Simulation summary

Formula, Space group, measured, Theory, Formation energy [eV/atom]
tetragonal thallium gallium telluride, "I4/mcm, No. 140", -, revPBE+D3, -0.35
tetragonal zirconium silicate, "I4_1/amd, No. 141", formation enthalpy = -3.5125 eV/atom (zircon), RPBE, -2.92
fluorite-type AuGa2, -, -, vdW-DF3-opt2, -0.22
δ-molybdenum mononitride, "P6_3mc, No. 186", MoN (phase not stated): formation enthalpy = -17 kcal/mol, AM05, -0.52
orthorhombic osmium diboride, -, -, r2SCAN+D3, -0.24
c-boron phosphide, -, "formation enthalpy = -27.6 kcal/mol (cubic, 298 K)", DFT-PBEsol, -0.44
defect stannite HgIn2Te4, -, -, DFT-PBE, -0.30
α-CoI2, P-3m1, formation enthalpy = -89 kJ/mol (298 K), r2SCAN+rVV10, -0.24
orthorhombic strontium plumbate, -, "formation enthalpy = -949.4 kJ/mol (powder, 298.15 K, isoperibol solution calorimetry in 6M HCl)", revTPSS, -1.77
B2 CoAl, Pm-3m, formation enthalpy = -26.4 kcal/mol (CsCl type), revPBE+D3, -0.68
CdCl2-type NiI2, R-3m, formation enthalpy = -22.4 kcal/mol (298 K), DFT-PBEsol, -0.11
orthorhombic cobalt monophosphide, "Pnma, No. 62", "formation enthalpy = -125.5 kJ/mol, or -0.6504 eV/atom (rhomb, 298 K)", optB86b-vdW, -0.62